First-principles data

| compound | space group | system | measured | functional | remark | result |
|---|---|---|---|---|---|---|
| MgPtCuIn | F-43m | (110) surface, 11.2 Å film | - | SevenNet-0 (machine-learned potential) | - | surface formation energy 0.74 J m⁻² |
| ordered GeS$_{0.375}$Se$_{0.625}$ | P1 | neutral interstitial O, 32-atom supercell, elemental reference states | - | DFT-HSE06 | doubtful: it includes the strain energy of another functional's geometry | E$_f$ -0.42 eV |
| RuNiCu$_2$ | R3m | - | - | DFT-PBEsol | - | θ$_D$ from the mean sound velocity 434.1 K |
| Nb5Ge | Cmmm | (010) surface, 13.5 Å film | - | r²SCAN+SOC | - | vacuum work function 4.86 eV |
| Cd4HgTe5 | Cm | - | Cd4HgTe5 (alloy, F-43m): band gap = 1.05 eV (300 K, optical transmission) | DFT-HSE06 | - | theoretical direct gap E$_g$,dir 1.142 eV |
| BaMg$_2$Ag$_4$ | I4/mmm | substitutional Ca impurity at the Mg site, 1 out of 8 | - | DFT-r2SCAN | - | unit-cell edge length a 7.383 Å; c-axis length 5.907 Å; avg. dopant–NN distance (10 neighbors) 3.153 Å; relative change in volume per atom 2.695 % |
| Ca$_2$Ir$_3$PtSi$_4$ | C222 | substitutional Fe impurity at the Ir site (4-fold site), 1 out of 9 | - | DFT-PBEsol | - | substitutional energy 0.97 eV |
| BaNiGe | - | (001) film, ≈8-Å-thick layer with the outermost Ge substituted by Si, indices in the ordered crystal's lattice basis | - | DFT-PBEsol | - | average nearest-neighbor distance 2.530 Å; vertical distance between the top and bottom atoms 6.388 Å; first-neighbor distance from a substitutional site to the film's host atoms 2.179 Å |
| Ga | Cmcm | (010) surface, 16.0 Å film | - | WC | - | density of states N(E) averaged over approximately E$_F$ ± 0.2 eV 0.391 states/eV per atom |
| LaY$_5$N$_6$ | C2/m | substitutional Sc impurity at the La site, 1 out of 4 | - | DFT-HSE06 | - | theoretical largest energy gap near the Fermi level 1.056 eV; theoretical electronic gap between occupied and empty levels 1.056 eV |
| BaZn$_2$Sb$_2$ | - | (100) film, ≈13-Å-thick layer with the outermost Zn substituted by Cu, indices in the ordered crystal's lattice basis | - | DFT-HSE06 | - | theoretical bandgap 0.00 eV |
| TiCoAgAl | P4mm | (110) slab, 16.1 Å thick layer | - | rVV10 | - | density of states N(E) averaged over approximately E$_F$ ± 0.2 eV 0.858 states/eV per atom |
| BaSrTiSe$_4$ | P2$_1$/m | neutral vacancy on the Ba sublattice, 28-atom supercell, elemental reference states | - | N12 | doubtful: it includes the strain energy of another functional's geometry | E$_f$ 6.14 eV |
| MgTi4InN2 | P-6m2 | - | - | DFT-PBEsol | - | density of states N(E) averaged over approximately E$_F$ ± 0.4 eV 0.570 states/eV per atom |
| MgNi4Ga3 | R-3m | (10-10) surface, 3.6 Å film | - | r²SCAN+rVV10 | - | density of states N(E) averaged over approximately E$_F$ ± 0.2 eV 0.541 states/eV per atom |
| RhIn$_2$ | I4/mcm | (101) slab, 10.7 Å thick layer | - | DFT-r2SCAN | - | vacuum work function 4.43 eV |
| TaIr | Pmma | - | - | DFT-HSE06 | - | density of states N(E) averaged over approximately E$_F$ ± 0.4 eV 0.606 states/eV per atom |
| CuBO2 | I-42d | (110) surface, 9.1 Å film | - | DFT-r2SCAN | - | surface formation energy 0.53 J m⁻² |
| 6H-silicon carbide | P6$_3$mc | substitutional O impurity at the C site (site 3 of 3), 1 out of 24 | - | SevenNet-l3i5 (machine-learned potential) | doubtful: the cell, or its vacuum, may be too small for this result | substitutional energy -1.37 eV |
| ScIn$_3$S$_6$ | P2$_1$/m | substitutional Y impurity at the Sc site, 1 out of 4 | - | optPBE-vdW | doubtful: it includes the strain energy of another functional's geometry | substitutional energy -0.95 eV |
| antifluorite magnesium germanide | - | - | - | DFT-HSE06 | - | cell volume per atom 21.6 Å3/atom |
| TaRuNiCu | Pmmm | substitutional Ti impurity at the Ta site, 1 out of 8 | - | DFT-r2SCAN | - | density of states N(E) averaged over approximately E$_F$ ± 0.4 eV 0.290 states/eV per atom |
| MoCoGa | I4mm | (100) surface, 11.0 Å film | - | vdW-DF2 | doubtful | vacuum work function 4.38 eV |
| ordered Mg$_{0.25}$Cd$_{0.75}$Te | Pm | neutral vacancy on the Cd sublattice (site 3 of 3), periodic cell with 32 atoms | - | DFT-r2SCAN | doubtful: the moment doesn't fit the electron count, so bands are partly filled on this k-mesh | total magnetization of the cell 1.25 Bohr magnetons; highest spin magnetic moment among all atomic sites 0.186 Bohr magnetons |